Zn4Te3O [P-43m, No. 215] by PBE -> mixing energy relative to ZnTe and ZnO in the F-43m structure 190.4 meV per atom
SrP [P-62m, No. 189] by PBEsol -> cell length a 8.001 Å, unit cell dimension c 5.959 Å, mass per unit volume 3.577 g/cm3, mean nearest-neighbor separation 2.668 Å; vs observed: a = 8.04, c = 6.031 Å (diffraction)
niobium monophosphide (NbP) [P-6m2, No. 187] by PBEsol -> mass per unit volume 6.597 g/cm3, mean nearest-neighbor separation 2.524 Å, cell length a 3.293 Å, unit cell dimension c 3.320 Å, avg. NN distance at the P site (6 neighbors) 2.524 Å; vs observed: NbP (tetragonal, I41md): density 6.5 g/cm³ (298 K)
CuGaSe2 [R-3m] by vdW-DF-cx -> formation energy -0.16 eV/atom; vs observed: CuGaSe2 (I-42d): formation enthalpy -316.6 kJ/mol
hcp hafnium metal [P63/mmc, No. 194], +3% shear strain between [0001] and [11-20] by r2SCAN (remark: doubtful) -> Fermi-surface average of v_F 4.238 10⁵ m/s
BeTe [F-43m] by GW (G₀W₀@PBE) -> calculated band gap 2.76 eV; vs observed: band gap 2.8 eV (zinc blende, 300 K, indirect, optical reflection)
zinc-blende GaAs [F-43m], -2.4% uniaxial strain along [110] by LDA -> cell volume per atom 21.9 Å³ per atom; vs observed: unstrained GaAs (F-43m): volume 22.59 Å³/atom (diffraction)
B2 ruthenium monoaluminide [Pm-3m, No. 221], +1.5% shear strain between [110] and [001] by PBE -> mean density of states in a window of roughly ±0.2 eV centred on E_F 0.812 states/eV per atom, Fermi-surface average of v_F 5.444 10⁵ m/s, isotropically averaged Drude plasma energy 7.676 eV, ρ_0λ averaged over transport directions 5.644 10⁻¹⁶ Ω m², elastic strain energy 1.198 meV per atom, shear stress 1.891 GPa
Ti4CN3 [Pm-3m, No. 221] by PET-OMAD-S (machine-learned potential) -> bulk modulus B 280 GPa
fcc Ca [Fm-3m], at 0.5 GPa by PBE -> mean density of states in a window of roughly ±0.2 eV centred on E_F 1.156 states/eV per atom, Fermi-surface average of v_F 3.819 10⁵ m/s, isotropically averaged Drude plasma energy 4.419 eV, ρ_0λ averaged over transport directions 11.19 10⁻¹⁶ Ω m²
galena (lead sulphide), at 1 GPa by LDA -> cell volume per atom 24.4 Å³ per atom; vs observed: PbS (Fm-3m) at ambient pressure: volume 26.06 Å³/atom (250 K, diffraction)
B2 ScRu [Pm-3m, No. 221], +1% biaxial strain in the (001) plane, other dimensions held by PET-MAD-S 1.6 (machine-learned potential) -> elastic strain energy 3.191 meV per atom, direction-averaged in-plane stress σ_ip (positive for tension) 3.009 GPa
HfTaVC2 [R3m, No. 160] by PBEsol -> ρλ along the c-axis 22.64 10⁻¹⁶ Ω m²
zinc-blende AlP [F-43m] by WC -> calculated E_g (direct) 3.138 eV; vs observed: smallest direct gap 3.6 eV (298 K)
antifluorite disodium telluride by r2SCAN -> calculated band gap 2.71 eV
chalcopyrite CuTlTe2 by PET-OMAD-S (machine-learned potential) (remark: without LO-TO splitting) -> highest optical phonon frequency at Γ 185 cm⁻¹
AgAl [P3m1, No. 156] by r2SCAN -> cell volume per atom 16.5 Å³ per atom; vs observed: AgAl (R-3m): volume 17.18 Å³/atom (diffraction)
CdSnF6 [R-3, No. 148] by PBEsol -> cell volume per atom 15.4 Å³ per atom; vs observed: volume 15.06 Å³/atom (diffraction)
PbTiS3 [P4mm, No. 99] by LAK -> cell volume per atom 25.7 Å³ per atom
antifluorite dipotassium selenide, on the lattice of K2S by HSE06@PBE -> calculated band gap 3.29 eV
β-carborundum by r2SCAN -> cell length a 4.355 Å, mass per unit volume 3.224 g/cm3, mean nearest-neighbor separation 1.886 Å, minimum Si–neighbor distance d_min 1.886 Å; vs observed: a = 4.36 Å (3C, 298 K), density 3.21 g/cm³ (β, cubic, theoretical)
rocksalt zirconium mononitride [Fm-3m, No. 225], -2% biaxial strain in the (001) plane by CHGNet 0.3.0 (machine-learned potential) (remark: without LO-TO splitting) -> highest optical phonon frequency at Γ 313 cm⁻¹
zincblende gallium(III) phosphide by GFN1-xTB (tight binding) -> cell volume per atom 22.5 Å³ per atom; vs observed: volume 20.24 Å³/atom (diffraction)
silver gallium ditelluride (AgGaTe2) [I-42d, No. 122] by PBEsol -> elastic constant C33 61.98 GPa, elastic constant C44 24.37 GPa, polycrystalline Poisson's ratio ν (Hill average) 0.336, longitudinal acoustic velocity (polycrystalline average) 3.489 km s⁻¹, v_t (polycrystal) 1.734 km s⁻¹, θ_D from the mean sound velocity 186.8 K; vs observed: longitudinal speed of sound 2.99 km/s, Debye temperature 212 K (chalcopyrite)